Formula	Symmetry	System	Theory	Remark	Result	experiment
FePtSb	#189	-	vdW-DF	-	net moment 0.90 μB per atom	-
TaNb$_2$VO$_{10}$	#6	at 4.5 GPa	r2SCAN	-	volume 12.3 Å³ per atom	-
ordered Si$_{1.5}$Ge$_{1.5}$N$_4$	#146	+1.5% uniaxial strain along [0001]	PBE+D3(BJ)	-	theoretical band gap 2.81 eV	-
Sc$_2$Ga$_2$AlN$_5$	#160	-	SevenNet-0 (machine-learned potential)	-	volume 10.1 Å³ per atom	-
HfNb3O8	P-4m2	at 12 GPa	PBE	-	volume 11.9 Å³ per atom	-
CsPbBr$_2$I	#123	+1.6% biaxial strain in the (100) plane, other dimensions held	PBE+D3	without LO-TO splitting	top optical phonon 76 cm⁻¹	-
NbTi3Si4	Pm	-	PBE	-	density of states within about 0.2 eV of the Fermi level 0.485 states/eV per atom	-
ordered Hg$_{0.5}$Zn$_{0.5}$S	#160	+3% biaxial strain in the (0001) plane, other dimensions held	LDA	-	lowest optical phonon at the zone centre (negative if imaginary) 41.99 cm⁻¹	-
Sn$_5$O$_6$	#14	+1.2% uniaxial strain along [001]	rev-vdW-DF2	-	hole mass (harmonic mean over directions) 0.819 m_e; energy relative to the unstrained cell 0.433 meV/atom; uniaxial stress, positive in tension 0.773 GPa	-
omeiite (OsAs$_2$)	-	+1.5% biaxial strain in the (010) plane, other dimensions held	PBEsol	-	mean distance to the nearest neighbour 2.456 Å; shortest distance from Os to its first shell of neighbours 2.456 Å; longest distance from Os to its first shell of neighbours 2.506 Å	-
Ti$_3$SiSe$_8$	#12	-2.4% biaxial strain in the (100) plane, other dimensions held	PBEsol	-	mean distance to the nearest neighbour 2.455 Å; shortest distance from Ti to its first shell of neighbours 2.447 Å; longest distance from Ti to its first shell of neighbours 2.523 Å	-
Fe3Co5	Pmm2	-	PET-OMat-S (machine-learned potential)	-	lowest optical phonon at the zone centre (negative if imaginary) 142.6 cm⁻¹	-
CV2	P-3m1	-	PBEsol	-	lattice constant a 2.860 Å; lattice constant c 4.479 Å; density 5.963 g/cm³; mean distance to the nearest neighbour 2.004 Å; shortest distance from C to its first shell of neighbours 2.004 Å; longest distance from C to its first shell of neighbours 2.004 Å	a = 2.9, c = 4.587 Å (Mo2C type), density 5.75 g/cm³ (Mo2C type, x-ray)
ZrSnS$_2$Se$_2$	#10	+3% biaxial strain in the (100) plane, other dimensions held	PBE+D3(BJ)	doubtful: the average over energy may be far from the value at the Fermi level itself, and can even change the other way	density of states within about 0.2 eV of the Fermi level 0.215 states/eV per atom	-
Ag5Cl3I2	Immm	+1% biaxial strain in the (001) plane	PET-OMat-S (machine-learned potential)	-	volume 25.0 Å³ per atom	-
Hf$_2$S$_2$SeTe	-	two-dimensional crystal	PBE	doubtful	work function 4.85 eV	-
NbTe$_2$	-	two-dimensional crystal	PBEsol	-	density of states within about 0.2 eV of the Fermi level 0.632 states/eV per atom	-
ferroelectric NaNO$_2$	-	+1.6% uniaxial strain along [010]	LDA	without LO-TO splitting	top optical phonon 1364 cm⁻¹	unstrained NaNO2 (Imm2): highest zone-centre phonon 1327 cm⁻¹ (powder, Raman)
ZrTe2	-	sheet, -1.5% biaxial strain in its plane	PBEsol	without LO-TO splitting	top optical phonon 222 cm⁻¹	-
tau-MnAl	-	-	r2SCAN+rVV10	-	energy of formation -0.33 eV per atom	MnAl (phase not stated): formation enthalpy -43.4 kJ/mol, or -0.225 eV/atom
Ge$_8$S$_3$Se$_4$Te	#6	+4.5% shear strain between [001] and [010]	LDA	-	theoretical smallest direct gap 0.659 eV	-
Ir$_2$Ag$_3$Cu$_{11}$	#156	-	PET-OMat-S (machine-learned potential)	-	lowest optical phonon at the zone centre (negative if imaginary) 16.17 cm⁻¹	-
MgZnAsBr	#160	-	PBEsol	-	density 3.743 g/cm³; mean distance to the nearest neighbour 2.478 Å; lattice constant a 4.357 Å; lattice constant c 19.79 Å; mean distance from the Mg site to its 3 nearest neighbours 2.534 Å	-
Sn$_3$S$_4$Se$_2$	#156	+2.4% biaxial strain in the (0001) plane	HSE06@PBE	-	theoretical smallest direct gap 1.496 eV	-